Computed values

## orthorhombic SrPbRu2O6 [Imm2]
DFT (PBEsol) results
mean density of states in a window of roughly ±0.4 eV centred on EF: 0.578 states/eV per atom
spin polarization near the Fermi level: -23.52 %
maximum local spin moment: 1.145 Bohr magnetons

## rhombohedral SnGe2N4 [R3m]
DFT (PBEsol) results
bulk modulus B: 205 GPa

## hexagonal AlVO4 [P6_3mc]
HSE03 results
calculated bandgap: 4.49 eV

## rhombohedral SrAl2HfO6 [R32]
DFT (PBEsol) results
conduction-band effective mass: 0.64 m_0

## rhombohedral Ni3Cu3Sn2 [R-3m]
DFT (r2SCAN) results
mean density of states in a window of roughly ±0.2 eV centred on EF: 0.415 states/eV per atom

## monoclinic TaNbO5 [P2/m], (001)-plane biaxial strain: +1.2%
DFT (r2SCAN) results
lattice parameter a: 5.646 Å
lattice constant b: 3.600 Å
lattice constant c: 12.11 Å
mass density: 4.775 g cm⁻³
average nearest-neighbor distance: 1.857 Å
minimum distance from O to its nearest neighbors: 1.801 Å

## rhombohedral MoRh [R-3m], (0001)-plane biaxial strain: +2%
DFT (PBE) results
volume: 15.3 A^3/atom

## cubic ordered Hg0.75Zn0.25 [Pm-3m]
DFT (PBEsol) results
volume: 20.9 A^3/atom

## cubic La2ScGaO6 [Fm-3m], external pressure of 15 GPa
MACE-MPA-0 (machine-learned potential) results
volume: 11.8 A^3/atom

## trigonal ZrSnSSe3 [P3m1]
rev-vdW-DF2 results
hole effective mass (harmonic mean over directions): 0.908 m_0

## orthorhombic Cd2ZnS2Se [Imm2], uniaxially strained by -1.2% along [010]
HSE06@PBE results
calculated bandgap: 2.10 eV

## trigonal TiO2 [P3_221], uniaxially strained by +1.6% along [1-100]
DFT (PBEsol) results
volume: 19.8 A^3/atom
observed: unstrained TiO2 (P42/mnm): volume = 10.41 Å³/atom (diffraction)

## tetragonal Ag2Cu2PI [P4mm]
DFT (PBEsol) results
remark: doubtful: it includes the strain energy of another functional's geometry
E_form: 0.04 eV per atom

## orthorhombic ordered Sn0.375Si0.625 [Cmm2], uniaxially strained by +2% along [100]
DFT (PBEsol) results
volume: 25.1 A^3/atom

## ordered Hf0.5Zr0.5S2, sheet
PW91 results
calculated bandgap: 1.21 eV

## Co [Fm-3m]
DFT (r2SCAN) results
mean density of states in a window of roughly ±0.2 eV centred on EF: 0.643 states/eV per atom
average band velocity magnitude at EF: 5.488 10⁵ m/s
spin polarization near the Fermi level: -59.78 %
Voigt–Reuss–Hill shear modulus: 106.9 GPa
VRH-averaged elastic modulus E: 273.8 GPa
elastic stiffness constant C11: 281.9 GPa
observed: Young's modulus = 199.7 GPa (β (fcc), 298 K), C11 = 225 GPa (298 K); Co (ε, hexagonal, P63/mmc): shear modulus = 76 GPa

## trigonal Ce2YScO6 [P3m1], external pressure of 6 GPa
DFT (PBEsol) results
lattice parameter a: 3.649 Å
lattice constant c: 11.24 Å
mass density: 6.532 g cm⁻³
average nearest-neighbor distance: 2.212 Å
minimum distance from O to its nearest neighbors: 2.007 Å
longest center-to-vertex distance in the O coordination polyhedron: 2.987 Å

## In2AlGaTe6 [P1]
DFT (PBEsol) results
hole effective mass (harmonic mean over directions): 0.298 m_0

## orthorhombic NbWHf2O8 [Immm]
DFT (PBEsol) results
E_form: -2.80 eV per atom

## trigonal ordered InTe0.25Se0.25S0.5 [P3m1]
PBE+D3(BJ) results
lattice parameter a: 4.021 Å
lattice constant c: 33.10 Å
mass density: 5.231 g cm⁻³
average nearest-neighbor distance: 2.642 Å

## BaCaNb2O6 [P4/mmm], -1.5% biaxial strain in the (110) plane
DFT (PBEsol) results
volume: 12.9 A^3/atom

## rhombohedral SnPbGe2 [R3m]
MACE-MPA-0 (machine-learned potential) results
elastic stiffness constant C44: 12.28 GPa
VRH Poisson's ratio: 0.326
speed of sound (longitudinal, polycrystalline): 2.941 km s⁻¹
S-wave velocity of the polycrystalline material: 1.494 km s⁻¹
θD^el: 159.9 K

## tetragonal KLaMn2O6 [P4/mmm], non-spin-polarized
DFT (r2SCAN) results
remark: doubtful: it includes the strain energy of another functional's geometry
total energy relative to the ferromagnetically initialized calculation: 1576 meV per Mn atom

## ScTeCl, sheet, uniaxial strain εxx = +1%, x ∥ shortest lattice vector
r²SCAN+rVV10 results
E_vac − E_CBM: 4.93 eV